First-principles data

LDA run on Ga2S3 [Imm2], at 2 GPa (remark: without LO-TO splitting) finished: ω_max(Γ) = 405 cm^-1; vs expt.: Ga2S3 (Cc) at ambient pressure: highest zone-centre phonon 407 cm⁻¹ (powder, Raman scattering)
PET-OMAD-S (machine-learned potential) run on ordered Ta0.5Nb1.5AsBi [Cm] (remark: without LO-TO splitting) finished: ω_max(Γ) = 277 cm^-1
PBEsol run on ordered W0.5Mo0.5N [Pmm2] (remark: without LO-TO splitting) finished: ω_max(Γ) = 583 cm^-1
PBE+rVV10L run on FeSeS [Pmn21] (remark: without LO-TO splitting) finished: ω_max(Γ) = 393 cm^-1
PBE run on fluorite CaF2, +2% biaxial strain in the (001) plane, other dimensions held (remark: without LO-TO splitting) finished: ω_max(Γ) = 300 cm^-1; vs expt.: unstrained CaF2 (fluorite, Fm-3m): highest zone-centre phonon 320 cm⁻¹ (Raman spectroscopy)
PET-MAD-S 1.6+D3(BJ) (machine-learned potential) run on ordered AlSe0.5S0.5, atomically thin sheet, on the lattice of Ga2SeS (remark: without LO-TO splitting) finished: ω_max(Γ) = 459 cm^-1
SevenNet-0 (machine-learned potential) run on CaSrNb2O6 [P4/mmm] (remark: without LO-TO splitting) finished: ω_max(Γ) = 659 cm^-1
PET-OMAD-S (machine-learned potential) run on CSi15 [Amm2] (remark: without LO-TO splitting) finished: ω_max(Γ) = 665 cm^-1
MACE-MPA-0 (machine-learned potential) run on MgZn5O6 [R3] (remark: without LO-TO splitting) finished: ω_max(Γ) = 506 cm^-1
SevenNet-0 (machine-learned potential) run on Na2As2SnS6 [P-3] (remark: without LO-TO splitting) finished: ω_max(Γ) = 359 cm^-1
PET-OMAD-S (machine-learned potential) run on AlGaO3 [R3c] (remark: without LO-TO splitting) finished: ω_max(Γ) = 691 cm^-1
MACE-MPA-0 (machine-learned potential) run on ScGaO3 [R32] (remark: without LO-TO splitting) finished: ω_max(Γ) = 628 cm^-1
PBE+D3(BJ) run on ordered In0.5Ga0.5Se0.5Te0.5 [R3m] (remark: without LO-TO splitting) finished: ω_max(Γ) = 250 cm^-1
PBE run on TaVCSn [Pmm2] (remark: without LO-TO splitting) finished: ω_max(Γ) = 693 cm^-1
PET-OMat-S (machine-learned potential) run on Pb3S2Se [P31m] (remark: without LO-TO splitting) finished: ω_max(Γ) = 200 cm^-1
PET-OMAD-S (machine-learned potential) run on AlSn [P-6m2] (remark: without LO-TO splitting) finished: ω_max(Γ) = 227 cm^-1
LDA run on SiGe [Ama2], +1.6% uniaxial strain along [100] (remark: without LO-TO splitting) finished: ω_max(Γ) = 466 cm^-1; vs expt.: Si0.5Ge0.5 (diamond-type random alloy, Fd-3m): highest zone-centre phonon 490 cm⁻¹ (film, 300 K, Raman scattering)
PBEsol run on SrCd2As2 [P-3m1], on the lattice of SrCd2P2 (remark: without LO-TO splitting) finished: ω_max(Γ) = 194 cm^-1
PBE run on Pt2CuAl6 [I4/mmm], +1.5% biaxial strain in the (001) plane (remark: without LO-TO splitting) finished: ω_max(Γ) = 297 cm^-1
PET-MAD-S 1.6 (machine-learned potential) run on ordered Ge0.375Si0.625 [P3m1] (remark: without LO-TO splitting) finished: ω_max(Γ) = 485 cm^-1
PBEsol run on hexagonal La2O3 [P-3m1], at 9 GPa (remark: without LO-TO splitting) finished: ω_max(Γ) = 463 cm^-1; vs expt.: La2O3 (P-3m1) at ambient pressure: highest zone-centre phonon 408 cm⁻¹ (single crystal, Raman spectroscopy)
PET-MAD-S 1.6 (machine-learned potential) run on PbGa2Te4, atomically thin sheet (remark: without LO-TO splitting) finished: ω_max(Γ) = 181 cm^-1
PET-MAD-S 1.6 (machine-learned potential) run on TaZr3Si2Ge2 [Pm] (remark: without LO-TO splitting) finished: ω_max(Γ) = 351 cm^-1
r2SCAN run on AgBiPCl, atomically thin sheet, +1% biaxial strain in its plane (remark: without LO-TO splitting) finished: ω_max(Γ) = 300 cm^-1
LDA run on PdAs2 [C2/c] (remark: without LO-TO splitting) finished: ω_max(Γ) = 276 cm^-1
PBEsol run on YLuF6 [P2/m] (remark: without LO-TO splitting) finished: ω_max(Γ) = 460 cm^-1
LDA run on Sn5C3 [P-43m] (remark: without LO-TO splitting) finished: ω_max(Γ) = 498 cm^-1
PBE run on TaAs [I41md] (remark: without LO-TO splitting) finished: ω_max(Γ) = 251 cm^-1; vs expt.: highest zone-centre phonon 261 cm⁻¹ (at room temperature, by polarised Raman scattering, on a single crystal)
PET-MAD-S 1.6 (machine-learned potential) run on NbP [I41md], -0.75% biaxial strain in the (100) plane (remark: without LO-TO splitting) finished: ω_max(Γ) = 365 cm^-1; vs expt.: unstrained NbP (I41md): highest zone-centre phonon 391 cm⁻¹ (single crystal, Raman at room temperature)
PET-OMat-S (machine-learned potential) run on CoVO4 [Cmmm] (remark: without LO-TO splitting) finished: ω_max(Γ) = 684 cm^-1
PBEsol run on CoCuMo2 [P4/mmm] (remark: without LO-TO splitting) finished: ω_max(Γ) = 248 cm^-1
SevenNet-l3i5 (machine-learned potential) run on TlIn2P3 [P3m1], +4.5% uniaxial strain along [1-100] (remark: without LO-TO splitting) finished: ω_max(Γ) = 320 cm^-1